Compound & Space group & System & Method & Remark & Result & lab value \\
\hline
wurtzite BeO & - & +0.75% biaxial strain in the (11-20) plane & SCAN & - & volume 6.9 Å³/atom & unstrained BeO (P63mc): volume 6.90 Å³/atom (diffraction) \\
Ni4Sn5Ge3 & P-43m & +0.8% uniaxial strain along [001] & PBEsol & without LO-TO splitting & highest zone-center phonon 218 cm-1 & - \\
F$_{6}$LiRu & P312, No. 149 & +3% biaxial strain in the (11-20) plane & vdW-DF-C09 & - & magnetic moment 0.38 μB/atom & - \\
AuGe$_{3}$Sr & I4mm, No. 107 & - & RPA@r2SCAN & - & formation energy -0.33 eV/atom & - \\
Au$_{2}$V$_{5}$Zr & P-4m2, No. 115 & - & SCAN+rVV10 & - & density of states within about 0.4 eV of the Fermi level 1.218 states/eV per atom & - \\
SrAg2GaSi & I4mm & - & SevenNet-0 (machine-learned potential) & - & shear modulus (Hill average) 18.84 GPa; Young's modulus (Hill average) 50.90 GPa; elastic constant C11 79.26 GPa; elastic constant C12 33.64 GPa; elastic constant C13 52.62 GPa; elastic constant C33 84.74 GPa & - \\
AlAs$_{4}$B$_{3}$ & R3m, No. 160 & at 8 GPa & GFN1-xTB (tight binding) & - & volume 14.2 Å³/atom & - \\
C$_{4}$Ti$_{3}$W & P-6m2, No. 187 & - & PBEsol & - & formation energy -0.17 eV/atom & - \\
ordered Ti$_{2}$CoAl$_{1.5}$Ga$_{1.5}$ & I4/mmm, No. 139 & - & LDA & - & density of states within about 0.4 eV of the Fermi level 0.786 states/eV per atom; spin polarisation near the Fermi level -1.17 %; largest spin moment on one atom 0.131 μB & - \\
Ag$_{2}$FeS$_{4}$Sn & Fmm2, No. 42 & - & PBEsol & - & longest distance from Sn to its first shell of neighbours 2.485 Å & - \\
CdMg$_{5}$S$_{6}$ & C2/m, No. 12 & - & r2SCAN0 & - & computed band gap 4.17 eV & - \\
Pb$_{2}$Ru & I4/mcm, No. 140 & at 4.5 GPa & r2SCAN & - & volume 21.0 Å³/atom & - \\
ordered Mg$_{0.5}$Zn$_{0.5}$Se & P-4m2, No. 115 & at 3 GPa & PET-OMat-S (machine-learned potential) & - & volume 24.0 Å³/atom & - \\
MgO$_{4}$Rb$_{2}$Si & I-42m, No. 121 & - & PBEsol & - & lowest optical phonon at the zone centre (negative if imaginary) -51.01 cm⁻¹; mean electronic relative permittivity 2.953; long-wavelength refractive index (mean over directions) 1.718; birefringence (extraordinary less ordinary index) 0.048 & - \\
Pb3ZnS2Se2 & R3m & - & LDA & doubtful: the gap is so narrow that the bands may be crossed or inverted & computed band gap 0.08 eV & - \\
O1-NiO$_{2}$ & P-3m1, No. 164 & +0.8% uniaxial strain along [1-100] & r2SCAN+D3(BJ) & - & energy relative to the unstrained cell 0.658 meV/atom; uniaxial stress, positive in tension 2.797 GPa & - \\
defect chalcopyrite Ga$_{2}$MnS$_{4}$ & - & - & HSE06 & - & volume 22.3 Å³/atom & Ga2MnS4 (C2/c): volume 20.77 Å³/atom (diffraction) \\
BHf$_{2}$Se & P6$_{3}$/mmc, No. 194 & - & HSE06 & - & computed band gap 0.00 eV & - \\
PdPtS$_{8}$Sn$_{2}$ & P-1, No. 2 & - & HSE06+D3(BJ) & - & bulk modulus 54 GPa & - \\
zinc-blende AlAs & F-43m & -0.5% biaxial strain in the (111) plane & GFN1-xTB (tight binding) & - & energy relative to the unstrained cell 0.445 meV/atom; mean in-plane stress, positive in tension -0.658 GPa & - \\
ordered Sn$_{0.5}$Ge$_{0.5}$Se$_{0.5}$S$_{0.25}$Te$_{0.25}$ & Pm, No. 6 & - & rVV10 & - & computed band gap 0.55 eV & - \\
GeO$_{8}$P$_{2}$Sr & C2/m, No. 12 & - & PBEsol & - & lowest optical phonon at the zone centre (negative if imaginary) 39.29 cm⁻¹; mean electronic relative permittivity 3.015; long-wavelength refractive index (mean over directions) 1.736 & - \\
CdCu$_{2}$S$_{2}$Se$_{2}$Ti & Fmm2, No. 42 & - & PET-OMat-S (machine-learned potential) & - & bulk modulus 65 GPa & - \\
BaMg & Fd-3m, No. 227 & - & r2SCAN-L & doubtful & mean Fermi velocity 3.531 10⁵ m/s & - \\
Zr2AgAl & Pmmm & - & r2SCAN & - & density 6.763 g/cm³; mean distance to the nearest neighbour 2.893 Å; lattice constant a 3.179 Å; lattice constant b 4.210 Å; lattice constant c 5.820 Å; mean distance from the Ag site to its 12 nearest neighbours 3.029 Å & - \\
Mo$_{3}$N$_{4}$V & P-6m2, No. 187 & - & PBEsol & - & density of states within about 0.2 eV of the Fermi level 0.364 states/eV per atom; shear modulus (Hill average) 249.4 GPa; Young's modulus (Hill average) 612.4 GPa; elastic constant C11 655.3 GPa; elastic constant C12 204.5 GPa; elastic constant C13 211.6 GPa & - \\
LaNi2In & R-3m & - & PBEsol & - & bulk modulus 80 GPa & - \\
ordered Hf$_{1.5}$Ti$_{0.5}$Pd & P4mm, No. 99 & - & PBEsol & - & elastic constant C33 178.0 GPa; elastic constant C44 82.19 GPa; Drude plasma energy (mean over directions) 4.305 eV; Drude plasma energy (in the basal plane) 4.570 eV; Drude plasma energy (along c) 3.717 eV; resistivity times mean free path, ρλ (mean over directions) 12.78 10⁻¹⁶ Ω m² & - \\
PdAg5 & Cmmm & - & PET-MAD-S 1.6 (machine-learned potential) & - & lowest optical phonon at the zone centre (negative if imaginary) 94.65 cm⁻¹ & - \\
Ag$_{2}$MgPt$_{3}$ & P-3m1, No. 164 & - & PET-OMat-S (machine-learned potential) & without LO-TO splitting & highest zone-center phonon 259 cm-1 & - \\
LaIr2GeSi & I4mm & - & PBEsol & - & volume 17.7 Å³/atom & - \\
Si$_{2}$TaV & P2/m, No. 10 & - & PBEsol & - & transverse speed of sound in a polycrystal 3.029 km/s; elastic Debye temperature 418.1 K & - \\